DFT results

formula	symmetry	case	functional	remark	result	lab value
B1 rubidium fluoride	-	-	PBE+D3	-	bulk modulus 27 GPa	bulk modulus 26.68 GPa (NaCl structure, ultrasonic)
zinc-blende GaAs	F-43m	-	LAK	without LO-TO splitting	highest zone-center phonon 263 cm-1	highest zone-centre phonon 269 cm⁻¹ (far-infrared ellipsometry)
A15 triniobium germanide	-	-	OFR2	-	volume 17 Å³/atom	volume 17.25 Å³/atom (diffraction)
CeWO4Cl	Pc	-	r²SCAN+rVV10	-	formation energy -2.9 eV/atom	-
SrHfO3	Pnma	-	r²SCANh	-	lattice constant a 5.787 Å; lattice constant b 8.153 Å; lattice constant c 5.758 Å	a = 4.069 Å (perovskite, pseudocubic cell, on the paper's own axes)
monoclinic tungsten(IV) oxide	-	-	vdW-DF3-opt2	-	formation energy -2.1 eV/atom	formation enthalpy -1.95 eV/atom (298 K)
hexagonal magnesium diboride	-	-	RPBE	-	volume 10 Å³/atom	volume 9.68 Å³/atom (diffraction)
α-ZrCr2	-	-	B3LYP	-	elastic constant C33 151 GPa; elastic constant C44 26.4 GPa; elastic constant C66 34.0 GPa	-
α-gallium trifluoride	-	-	r²SCAN0	-	calculated least direct gap 9.38 eV	band gap 9.6 eV (rhombohedral)
cubic titanium(IV) bromide	-	-	BEEF-vdW	-	lattice constant a 11.857 Å	a = 11.3 Å (cubic, X-ray diffraction)
BaTm2CuO5	Pnma	-	LDA	-	volume 12 Å³/atom	volume 13.39 Å³/atom (diffraction)
Ni2Mo3O8	P63mc	-	GGA-PBEsol	-	magnetic moment 0.0 μB/atom	-
Ca2Ge	Pnma	-	vdW-DF-cx	-	lattice constant a 7.508 Å; lattice constant b 4.813 Å; lattice constant c 8.952 Å	a = 7.734, b = 4.834, c = 9.069 Å (diffraction, on the paper's own axes)
CsTa3O6(SeO3)2	P-3m1	-	revTPSS	-	lattice constant a 5.566 Å; lattice constant c 10.911 Å	a = 5.515, c = 10.571 Å (293 K, diffraction)
ε-FeSi	P213	-	r²SCAN0	in the listed cell's axes, as a mean over any domains of the calculated P2_1 structure	elastic constant C11 281 GPa; elastic constant C12 71.7 GPa; elastic constant C13 71.7 GPa; elastic constant C33 281 GPa; elastic constant C44 124 GPa; elastic constant C66 124 GPa	C11 346.3 GPa (single crystal, 6.5 K, ultrasonic pulse-echo), C12 105.8 GPa (single crystal, 6.5 K, ultrasonic pulse-echo), C44 125.2 GPa (single crystal, 300 K)
GaBr3 (gallium(III) bromide)	P21/c	-	revPBE	it relaxed far from the starting structure	calculated least direct gap 3.62 eV	-
rock-salt europium(II) selenide	-	-	BLYP	-	isotropic shear modulus 28.7 GPa; isotropic Young's modulus 68.9 GPa; isotropic Poisson's ratio 0.200; elastic constant C11 92.6 GPa; elastic constant C12 11.0 GPa; elastic constant C13 11.0 GPa	C11 116 GPa (cubic, 77 K), C12 12 GPa (cubic, 77 K)
inverse spinel NFO	Imma	-	vdW-DF2	without LO-TO splitting	highest zone-center phonon 568 cm-1	NiFe2O4 (alloy, Fd-3m): highest zone-centre phonon 705 cm⁻¹ (295 K, polarized Raman)
spinel cadmium indium oxide	Fd-3m	single point on the r2SCAN geometry	B3LYP	-	calculated least direct gap 2.91 eV	-
Gd4GaSbS9	Aea2	-	vdW-DF2	in its own antiferromagnetic order	magnetic moment 0.0 μB/atom	-
barite-type lead sulphate	-	-	PET-OMat (a learned potential that was trained on PBE), at its own relaxed structure and not DFT's	-	volume 14 Å³/atom	-
La10OSe14	I41/acd	-	r²SCAN	-	calculated least direct gap 1.93 eV	-
Na3As-type trisodium antimonide	-	-	LAK	-	volume 29 Å³/atom	volume 29.48 Å³/atom (diffraction)
body-centered tetragonal indium metal	-	-	PBE0	-	lattice constant a 3.296 Å; lattice constant c 4.876 Å	a = 4.598 Å (tetragonal, 298 K, face-centred cell)
helvite (Be3Mn4Si3O12S)	-	-	vdW-DF2	in its own antiferromagnetic order	magnetic moment 0.0 μB/atom	-
monoclinic germanium monophosphide	-	-	r²SCAN+D3	-	calculated band gap 0.7 eV	band gap 0.9 eV
orthorhombic perovskite strontium zirconium oxide	Pnma	single point on the r2SCAN geometry	an optimally tuned hybrid with spin-orbit coupling	-	calculated least direct gap 6.07 eV	-
η-TiNi3	P63/mmc	-	BEEF-vdW	-	bulk modulus 184 GPa	-
PdIn	Pm-3m	-	BEEF-vdW	-	lattice constant a 3.335 Å	a = 3.246 Å (CsCl type)
rock-salt BaO	Fm-3m	-	PBEsol, at 300 K with vibrations, on the crystal relaxed again in that	-	volume 21 Å³/atom	-
L12 FePt3	-	-	LDA	-	volume 14 Å³/atom	volume 14.42 Å³/atom (diffraction)
TlHgCl3	Pnma	-	r²SCANh	-	formation energy -1.0 eV/atom	-